{"formula": "WZnNF5", "sg": "P4, No. 75", "xc": "r²SCANh", "static εr": 7}
{"formula": "AlAsO4", "sg": "Cmmm, No. 65", "xc": "r²SCAN, Reuss's bound at 300 K", "BR (300 K, r2SCAN) [GPa]": 211.8, "experiment": "AlAsO4 (low-quartz type, P3121): bulk modulus = 36 GPa (single crystal, single-crystal X-ray diffraction in diamond-anvil cell)"}
{"formula": "sulvanite-type Cu3VTe4", "sg": "P-43m", "case": "temperature: 600, bands: hse06, carriers: holes, doping: 19", "xc": "AMSET without the carriers' screening of phonons (r²SCAN's bands fitted to HSE06's, with spin-orbit coupling)", "hole mobility at 600 K (AMSET) [cm² V⁻¹ s⁻¹]": 139, "μh (AMSET, 600 K, second-best axis) [cm² V⁻¹ s⁻¹]": 139, "POP share of the total hole scattering rate at 600 K (pure crystal) [%]": 90, "1/τ_POP (holes, pure crystal, 600 K) [per ps]": 22.2, "AMSET carrier mobility at a p-type doping level of 10¹⁹ cm⁻³ and T = 600 K [cm² V⁻¹ s⁻¹]": 90, "AMSET electrical conductivity at 600 K for a hole concentration of 10¹⁹ cm⁻³ [S/cm]": 145}
{"formula": "SnSe", "sg": "R3m, No. 160", "xc": "HSE06", "magnetization M [μB per atom]": 0.0}
{"formula": "Nb2B2C", "sg": "R-3m, No. 166", "xc": "anisotropic Eliashberg theory in r²SCAN", "Tc (anisotropic Eliashberg, r2SCAN) [K]": 22.3}
{"formula": "GaIn8Ag3", "sg": "I4/mmm, No. 139", "case": "(112) surface", "xc": "r2SCAN", "γ_surf [J/m2]": 0.6}
{"formula": "CrLiO2", "sg": "Pnma, No. 62", "xc": "r²SCAN+rVV10", "volume per atom [Å³ per atom]": 8, "experiment": "CrLiO2 (R-3m): volume = 8.76 Å³/atom (diffraction)"}
{"formula": "TiFeBiSrO6", "sg": "R3, No. 146", "case": "(02-21) surface", "xc": "r²SCAN+U", "γ_surf [J/m2]": 1.0}